Computed values

At the HSE06 level, Fe₇Pd (space group Pmmm) shows a calculated E_gap of 0.0 eV. At the r2SCAN+D4 level, PSeF₃ (space group Pmn2₁) (at a pressure of 8 GPa) shows a calculated direct band gap of 4.169 eV. At the HSE06 level, gadolinium stannate (space group Fd3̄m) (applied [110]–[001] shear of +3.6%) shows a highest spin moment of any atom of 6.844 μB. In experiments on unstrained Gd2Sn2O7 (pyrochlore, Fd-3m), the ordered moment is 6 μB (for Gd, 0.1 K, powder neutron diffraction). According to r²SCAN, Ga₂Al₄Sb₃As₃ (space group P3m1) has a ΔH_f of -0.4 eV/atom. At the PBEsol level, BaAgLiSe2 (space group Cmme) shows a volume per atom of 24 Å^3/atom. According to PET-OMat-S (machine-learned potential), CrFeB₂ (space group Cmcm) has a ΔH_f of -0.4 eV/atom. At the PET-OMat-S (machine-learned potential) level, Mo₃NbCN₃ (space group Amm2) shows a lowest zone-centre optic mode frequency (negative when imaginary) of 58.51 1/cm. According to vdW-DF-cx, Tl₄MnPbF₁₂ (space group R3̄m) (at a pressure of 6 GPa) has a volume per atom of 15 Å^3/atom. At the PBEsol level, MgHg2Zn2S5 (space group C2221) shows an effective mass of electrons of 0.12 m_e. According to PBEsol, Ag₂HfSeO₆ (space group R3) has a photon energy at which the absorption coefficient reaches 10 μm⁻¹ of 1.531 eV, a R at 589 nm of 20.66 %, an optical constant n at 589 nm of 2.234, an Im(ñ) at 589 nm of 0.897, an optical constant n at 193 nm of 2.162 and an Im(ñ) at 193 nm of 0.859. At the SevenNet-l3i5 (machine-learned potential) level, Cd₅BeS₃Se₃ (space group P3m1) (remark: without LO-TO splitting) shows a highest phonon wavenumber at q = 0 (without LO–TO splitting) of 516 1/cm. At the r²SCAN level, Cs₂AgCoCl₆ (space group P3̄m1) shows a ΔH_f of -1.4 eV/atom. At the rev-vdW-DF2 level, Sr₂SBr₂ (space group R3̄m) shows a C13 of 10.88 GPa, a C33 of 23.64 GPa, a C44 of 7.26 GPa and a Poisson's ratio (Hill) of 0.269. According to rVV10, C₂H₄N₂S₂ (space group P2₁/c) has a volume per atom of 12 Å^3/atom. At the vdW-DF-cx level, IrGe (space group P6₃/mmc) shows a density of states within about 0.2 eV of the Fermi energy of 0.363 states/eV per atom and a mean Fermi speed of 8.221 10⁵ m/s. According to PBEsol, LaRuPb (space group P4/nmm) has a lowest zone-centre optic mode frequency (negative when imaginary) of 55.38 1/cm. According to HSE06+D3, C₁₀H₆Br₂N₂O₄ (space group P1̄) (at a pressure of 1 GPa) has a unit-cell parameter a of 4.902 angstrom, a b of 5.820 angstrom, a c-axis length of 10.31 angstrom, a density of 2.228 g/cm³, an average distance from each atom to its closest neighbor of 1.223 angstrom and a distance from oxygen to the closest atom in its first coordination shell of 1.023 angstrom. According to DD-RSH-CAM, C₈H₆CrS₄ (space group P1̄) has a calculated direct band gap of 3.804 eV. According to revTPSS, HfTiFe₃Sb₂ (space group R3m) (remark: doubtful) has an effective mass of electrons of 2.61 m_e. According to SevenNet-l3i5 (machine-learned potential), LiCuPb₂Cl₆ (space group R3) has a bulk modulus of 18 GPa. According to rev-vdW-DF2, Ti₂Sn₃S₅Se₅ (space group Cm) ((001)-plane biaxial strain: +4.5%, cell clamped out of plane) has a strain energy of 35.97 meV atom⁻¹ and an average in-plane stress (tensile positive) of 5.092 GPa. According to MACE-MPA-0 (machine-learned potential), InSbS₂ (space group P4/mmm) has a volume per atom of 24 Å^3/atom. According to PBEsol, TaCoNiTi (space group F-43m) has a lowest zone-centre optic mode frequency (negative when imaginary) of 74.08 1/cm. At the PBEsol level, BaBi₂PdO₅ (space group P4/mbm) shows a volume per atom of 15 Å^3/atom. According to LDA, VMo₂TaS₈ (space group P3m1) has a density of states within about 0.4 eV of the Fermi energy of 0.350 states/eV per atom, a spin polarisation in the vicinity of the Fermi level of -3.37 % and a highest spin moment of any atom of 0.449 μB. According to PBEsol, potassium tetrahydridozincate (space group I4/mmm) has a ΔH_f of -0.2 eV/atom. According to PBEsol, ordered CaS₀.₈Se₀.₂ (space group C2/m) (applied [001]–[010] shear of +0.75%) (remark: doubtful) has an effective mass of electrons of 0.39 m_e. According to HSE06+D3, ZrW2O8 (space group P-3m1) has a unit-cell parameter a of 5.883 angstrom, a c-axis length of 6.190 angstrom, a density of 5.253 g/cm³ and an average distance from each atom to its closest neighbor of 1.792 angstrom. Experimentally, ZrW2O8 (P213) has a density of 5.08 g/cm³. At the vdW-DF2 level, Ba₂SrCu₃As₃ (space group R32) shows a density of states within about 0.4 eV of the Fermi energy of 0.280 states/eV per atom. According to r²SCAN, CuZnAs (space group P6₃mc) has a bulk modulus of 81 GPa. According to PET-OMAD-S (machine-learned potential), ordered Mg₀.₁₂₅Zn₀.₈₇₅Te (space group I4̄2m) has a ΔH_f of -0.5 eV/atom. At the r2SCAN+D3(BJ) level, TiW₂S₈ (space group P3̄m1) shows a volume per atom of 24 Å^3/atom.